First-principles data

formula & symmetry & system & method & remark & result & experimental value \\
\hline
AuCoO2 & R-3m & - & PBEsol & - & V/N 10.8 Å³/atom & - \\
bixbyite Mn$_2$O$_3$ & Ia$\bar{3}$, no. 206 & - & r2SCAN & - & V/N 10.4 Å³/atom & volume 10.43 Å³/atom (diffraction) \\
Sc2Mn3Fe & P63/mmc & - & PBEsol & without LO-TO splitting & top zone-centre optical mode 321 cm⁻¹ & - \\
MgHgZn2TeSe3 & Cm & Cm order with 50% unlike pairs & r2SCAN & - & V/N 26.6 Å³/atom & - \\
monoclinic intermetallic Ru$_7$Al$_3$ & C2/m, no. 12 & - & MACE-MPA-0 (machine-learned potential) & - & V/N 14.0 Å³/atom & - \\
rhombohedral intermetallic Ir$_2$CuAl$_4$ & R$\bar{3}$m, no. 166 & (0001) in-plane biaxial strain of +0.5% & r2SCAN & - & perpendicular strain ε$_⊥$ along the (0001) normal -0.346 % & - \\
rhombohedral Ga$_7$P$_5$Sb$_2$ & R3m, no. 160 & (10$\bar{1}$0) in-plane biaxial strain of +0.75% & PBEsol & - & V/N 22.6 Å³/atom & - \\
cubic SiS$_2$ & Pa$\bar{3}$, no. 205 & - & RPA@r2SCAN & - & energy relative to the I4/mcm phase 530.6 meV/atom & - \\